Calculated properties

## tin disulfide (R-3m, rhombohedral), Sc dopant on a Sn site (site 2 of 2), 1 out of 12
RS-DDH results
remark: doubtful: the moment doesn't fit the electron count, so bands are partly filled on this k-mesh
calculated widest band gap in the vicinity of the Fermi level: 1.439 eV
calculated occupied-unoccupied gap: 0.000 eV
total spin magnetic moment of the cell: 0.750 Bohr magnetons
maximum spin magnetic moment on a single atom: 0.099 Bohr magnetons
experiment: undoped SnS2 (P-3m1): band gap 2.2 eV (298 K, direct)

## Al8As7Sb (Pmm2)
r2SCAN meta-GGA results
calculated widest band gap in the vicinity of the Fermi level: 1.321 eV
calculated occupied-unoccupied gap: 1.321 eV

## Rb2ThPbS4 (P2/m), Br substituting for S (next to 1 Pb, 3 Rb and 2 Th), 25% Br
MS1 results
remark: doubtful: the cells may differ in a second way, such as a distortion that only some of them made, so their differences needn't come from the stated change
calculated widest band gap in the vicinity of the Fermi level: 1.843 eV
calculated occupied-unoccupied gap: 0.000 eV

## Al5AsP2Sb2 (Imm2, orthorhombic), neutral As on the P site, supercell size: 70 atoms
B3PW91 results
calculated widest band gap in the vicinity of the Fermi level: 1.828 eV
calculated occupied-unoccupied gap: 1.828 eV

## clinoenstatite-type magnesium metagermanate, Ca dopant on a Mg site (site 2 of 2), 1 out of 8
HSE06 hybrid DFT results
calculated widest band gap in the vicinity of the Fermi level: 4.640 eV
calculated occupied-unoccupied gap: 4.640 eV
experiment: undoped MgGeO3 (Pbca): optical gap 5.68 eV (polycrystal, 295 K, diffuse reflectance)

## wurtz-stannite copper cadmium tin sulfide, Zn dopant on a Cd site, 1 out of 4
PBE0 results
remark: doubtful
calculated widest band gap in the vicinity of the Fermi level: 1.968 eV
experiment: undoped Cu2CdSnS4 (tetragonal, I-42m): band gap 1.39 eV

## Ga5In3S4Se4 (P3m1, trigonal), Bi dopant on a Se site (site 4 of 4), 1 out of 12
SCAN+rVV10 results
remark: doubtful
calculated widest band gap in the vicinity of the Fermi level: 0.356 eV

## FO3ScSr2 (P4/nmm, tetragonal), neutral F vacancy defect, supercell size: 28 atoms
DD-RSH-CAM results
calculated widest band gap in the vicinity of the Fermi level: 2.944 eV
calculated occupied-unoccupied gap: 2.023 eV
total spin magnetic moment of the cell: 1 Bohr magnetons
maximum spin magnetic moment on a single atom: 0.032 Bohr magnetons
experiment: undoped FO3ScSr2 (K2MgF4-type layered perovskite, I4/mmm): band gap 5.38 eV (powder, diffuse reflectance spectroscopy)

## KAs2 (C2/m), Cs substituting for K, 1 in 12
optB88-vdW results
calculated widest band gap in the vicinity of the Fermi level: 0.346 eV
calculated occupied-unoccupied gap: 0.346 eV

## Cd5S3Se3Zn (Pm, monoclinic), neutral Cd vacancy defect (site 4 of 5), supercell size: 24 atoms
HSE06 hybrid DFT results
remark: doubtful: the run may have ended in a false, metastable or unconverged electronic or spin state
calculated widest band gap in the vicinity of the Fermi level: 1.838 eV
calculated occupied-unoccupied gap: 0.000 eV

## Pb6S2SeTe3 (C2), neutral Te vacancy (site 1 of 3), 36-atom cell
M11 results
calculated widest band gap in the vicinity of the Fermi level: 4.782 eV
calculated occupied-unoccupied gap: 4.782 eV

## magnesium orthovanadate (Cmce, orthorhombic), Ge dopant on a Mg site (site 1 of 2), 1 out of 6
r2SCAN meta-GGA results
calculated widest band gap in the vicinity of the Fermi level: 1.941 eV
calculated occupied-unoccupied gap: 1.489 eV
experiment: undoped Mg3V2O8 (Cmce): optical gap 3.85 eV (fundamental absorption boundary, optical absorption)

## AsGa7InP7 (Cm, monoclinic)
HSE06 hybrid DFT results
calculated widest band gap in the vicinity of the Fermi level: 2.145 eV
calculated occupied-unoccupied gap: 2.145 eV

## IrLa6O12 (R-3, rhombohedral)
HISS results
remark: doubtful
calculated widest band gap in the vicinity of the Fermi level: 2.836 eV

## AuGaTe2 (P1, triclinic), neutral Te vacancy defect (site 4 of 4), supercell size: 32 atoms
PBE0 results
remark: doubtful: the k-mesh, or the interpolation on it, may be too coarse
calculated widest band gap in the vicinity of the Fermi level: 0.999 eV
calculated occupied-unoccupied gap: 0.999 eV

## AgCNO (P2_1/m, monoclinic), Pb dopant on an Ag site, 1 out of 8
vdW-DF-cx results
calculated widest band gap in the vicinity of the Fermi level: 1.468 eV
calculated occupied-unoccupied gap: 0.066 eV

## Ba3O5V (I4/mcm, tetragonal)
HSE06 hybrid DFT results
remark: doubtful
calculated widest band gap in the vicinity of the Fermi level: 2.361 eV

## Al8As5PSb2 (Cm, monoclinic)
HSE06 hybrid DFT results
calculated widest band gap in the vicinity of the Fermi level: 1.075 eV
calculated occupied-unoccupied gap: 1.075 eV

## AsGa6N3P2 (C222, orthorhombic), S dopant on a P site, 1 out of 4
GGA-PBEsol results
calculated widest band gap in the vicinity of the Fermi level: 0.491 eV
calculated occupied-unoccupied gap: 0.000 eV

## MnSe4TiV (P1, triclinic), Cd dopant on a Ti site, 1 out of 4
r2SCAN+rVV10 results
calculated widest band gap in the vicinity of the Fermi level: 0.249 eV
calculated occupied-unoccupied gap: 0.249 eV

## CdHg2Te4Zn (P-4m2, tetragonal), neutral Hg on the Zn site, supercell size: 32 atoms
GW (G0W0 from r2SCAN) results
calculated widest band gap in the vicinity of the Fermi level: 0.543 eV
calculated occupied-unoccupied gap: 0.543 eV

## β-mercury sulfide (F-43m, cubic), O dopant on a S site, 3.7% O doping
r2SCANh results
calculated widest band gap in the vicinity of the Fermi level: 0.281 eV
calculated occupied-unoccupied gap: 0.281 eV
experiment: HgS (F-43m): optical gap 0.54 eV (film, absorption edge from transmission and reflection)

## BaBi2F12 (P-1, triclinic), neutral F vacancy defect (site 3 of 6), supercell size: 30 atoms
HSE06+D3(BJ) results
calculated widest band gap in the vicinity of the Fermi level: 3.721 eV
calculated occupied-unoccupied gap: 1.826 eV
total spin magnetic moment of the cell: 1 Bohr magnetons
maximum spin magnetic moment on a single atom: 0.251 Bohr magnetons

## PbCd2Te3 (Pmn21), Sn substituting for Pb, 1 in 4
HSE06 hybrid DFT results
calculated widest band gap in the vicinity of the Fermi level: 1.762 eV
calculated occupied-unoccupied gap: 1.762 eV

## Cd5S3Se5Zn3 (P3m1, trigonal), Te dopant on a S site (site 1 of 3), 1 out of 9
GGA-PBEsol results
calculated widest band gap in the vicinity of the Fermi level: 0.548 eV
calculated occupied-unoccupied gap: 0.548 eV

## Ba4SeTe3 (Cmmm), P substituting for Se, 1 in 4
HSE06 hybrid DFT results
remark: doubtful: the k-mesh, or the interpolation on it, may be too coarse
calculated widest band gap in the vicinity of the Fermi level: 1.649 eV
calculated occupied-unoccupied gap: 0.000 eV

## BeCdMg2S4 (R3m, rhombohedral), neutral Be vacancy defect (site 1 of 2), supercell size: 64 atoms
HSE06 hybrid DFT results
calculated widest band gap in the vicinity of the Fermi level: 1.805 eV
calculated occupied-unoccupied gap: 1.026 eV
total spin magnetic moment of the cell: 2 Bohr magnetons
maximum spin magnetic moment on a single atom: 0.426 Bohr magnetons

## tellurium trioxide (R-3c, rhombohedral), Zr dopant on a Te site, 1 out of 8
HSE06 hybrid DFT results
calculated widest band gap in the vicinity of the Fermi level: 2.366 eV
calculated occupied-unoccupied gap: 0.000 eV
total spin magnetic moment of the cell: 2 Bohr magnetons
maximum spin magnetic moment on a single atom: 0.171 Bohr magnetons
experiment: undoped TeO3 (R-3c): band gap 3.1 eV (reanalysis of a published diffuse reflectance spectrum)

## Si9Sn (I-4, tetragonal), Ga dopant on a Sn site, 1 out of 4
r2SCAN meta-GGA results
calculated widest band gap in the vicinity of the Fermi level: 0.755 eV
calculated occupied-unoccupied gap: 0.000 eV

## Ge3PO4F3 (P1), neutral O vacancy (site 2 of 4), 33-atom cell
PBEsol+D3(BJ) results
calculated widest band gap in the vicinity of the Fermi level: 3.380 eV
calculated occupied-unoccupied gap: 3.380 eV

## lead(II) sulfide (P6_3/mmc, hexagonal)
HSE06 hybrid DFT results
calculated widest band gap in the vicinity of the Fermi level: 0.347 eV
calculated occupied-unoccupied gap: 0.347 eV
experiment: PbS (phase not stated): band gap 0.41 eV (bulk crystal)

## AlBa3N3 (P6_3/m, hexagonal), Sn dopant on an Al site, 1 out of 6
WC results
calculated widest band gap in the vicinity of the Fermi level: 0.295 eV
calculated occupied-unoccupied gap: 0.000 eV